First-principles data

AlGa$_{2}$PAs$_{2}$ [I$\bar{4}$m2] by optB88-vdW => frequency of the lowest Γ-point optical mode (negative values denote imaginary frequencies) 100.8 cm-1
CuCoFe$_{2}$ [P2/m], +2.4% (001) biaxial strain by CHGNet 0.3.0 (machine-learned potential) => V/N 11.8 Å³ per atom
Al$_{3}$InZn$_{2}$O$_{8}$ [R$\bar{3}$m] by MACE-MPA-0 (machine-learned potential) => elastic stiffness coefficient c$_{44}$ 71.91 GPa, VRH Poisson's ratio 0.291, speed of sound (longitudinal, polycrystalline) 7.469 km/s, transverse acoustic velocity v$_{T}$ in polycrystalline form 4.052 km/s, elastic-constant Debye temperature T$_{D}$ 611.7 K
In$_{6}$P$_{5}$As [C222], +1.2% (001) biaxial strain by DFT (r2SCAN) => calculated VBM–CBM gap 0.73 eV
ScYSi$_{2}$O$_{7}$ [C2], +2% (010) biaxial strain by PET-OMAD-S+D3(BJ) (machine-learned potential) => E(ε) − E(0) 7.770 meV per atom, average in-plane stress (tensile positive) 5.197 GPa
BiSbSe$_{3}$, sheet, strained +2.4% along both in-plane axes by WC => CBM depth below vacuum 5.37 eV
Hf$_{3}$O [R$\bar{3}$c] by PW91 => total DOS at the Fermi energy 0.267 states/eV per atom
half-Heusler ScNiSb [F-43m] by revPBE => calculated min. direct gap 1.358 eV
Rh2O3(II)-type In$_{2}$O$_{3}$ by DFT-PBE => V/N 12.9 Å³ per atom [lab value: In2O3 (R-3c): volume = 12.61 Å³/atom (diffraction)]
Al$_{6}$WTi [P4/mmm], -2.4% (001) biaxial strain by WC => electronic DOS in a window of about ±0.2 eV centered on the Fermi energy 0.312 states/eV per atom
AlGaMgSe$_{4}$ [I$\bar{4}$], at 2 GPa by DFT-PBEsol => V/N 23.8 Å³ per atom
InGaAsSb [P3m1], +0.8% biaxial strain in the (10-10) plane by SevenNet-l3i5 (machine-learned potential) => E(ε) − E(0) 0.794 meV per atom, average in-plane stress (tensile positive) 0.524 GPa
MoCoNiSi3 [R3m], +0.8% biaxial strain in the (0001) plane by DFT-PBEsol => lattice parameter along the a axis 3.808 Å, lattice parameter c 19.39 Å, density 6.092 g cm⁻³, average distance from each atom to its closest neighbor 2.341 Å, d$_{min}$(Ni–first shell) 2.334 Å, longest Ni–X distance (X = first-shell neighbor) 2.502 Å
BaN$_{2}$ [C2/c], ε_[100] = -3.6%, uniaxial by PET-OMat-S (machine-learned potential) => V/N 19.2 Å³ per atom [lab value: unstrained BaN2 (C2/c): volume = 18.37 Å³/atom (295 K, diffraction)]
Al$_{3}$AsSb$_{2}$ [Imm2] by PBE+D3(BJ) (remark: doubtful: it includes the strain energy of another functional's geometry) => formation energy per atom -0.17 eV atom⁻¹
AgLiNb2O6 [R3] by BLYP => formation energy per atom -2.47 eV atom⁻¹